Simulation summary

## zircon-type lutetium vanadate
r2SCAN+D3 results
formation energy per atom: -3.26 eV/atom

## NaCrSi2O6 (C2/c)
MS2 results
formation energy per atom: -2.61 eV/atom

## cesium antimonide Cs2Sb (Pnma)
PBE0 results
formation energy per atom: -0.50 eV/atom

## β-CdTeO3 (Pnma)
vdW-DF2 results
formation energy per atom: -1.25 eV/atom
experiment: CdTeO3 (phase not stated): formation enthalpy = -645.6 kJ/mol (crystalline)

## TlAsS2 (P21/c)
revTPSS results
formation energy per atom: -0.26 eV/atom

## Zr5Pb3 (P63/mcm)
RPBE results
formation energy per atom: -0.22 eV/atom
experiment: formation enthalpy = -404.8 kJ/mol (high-temperature direct synthesis calorimetry)

## KV2O4(IO3)3 (Ima2)
r2SCAN meta-GGA results
formation energy per atom: -1.29 eV/atom

## magnetite (Fe3O4) (Fd-3m)
r2SCAN+D4 results
formation energy per atom: -1.69 eV/atom
experiment: formation enthalpy = -1117.1 kJ/mol (magnetite, 298 K)

## CrB-type scandium monosilicide
HSEsol results
formation energy per atom: -0.92 eV/atom

## platinum manganese (P4/mmm)
optB86b-vdW results
formation energy per atom: -0.47 eV/atom

## jeppeite (potassium hexatitanate)
optB88-vdW results
formation energy per atom: -3.21 eV/atom

## intermetallic Sc5Ga3 (P6_3/mcm), geometry optimized with r2SCAN
RPA results
formation energy per atom: -0.56 eV/atom
experiment: formation enthalpy = -475.2 kJ/mol (powder, 298 K, direct synthesis calorimetry)

## Sr2ZnSn2OS6 (P-421m)
DFT (PBE) results
formation energy per atom: -1.22 eV/atom

## c-trizirconium tetranitride (I-43d)
r2SCAN0 results
formation energy per atom: -1.80 eV/atom

## α-sodium vanadium trioxide (C2/c)
BEEF-vdW, with its ensemble's spread results
formation energy per atom: -2.37 eV/atom
experiment: formation enthalpy = -1145.8 kJ/mol (298 K)

## Sr2(VO)3(SeO3)5 (Pnma)
HSE06 hybrid DFT results
formation energy per atom: -1.78 eV/atom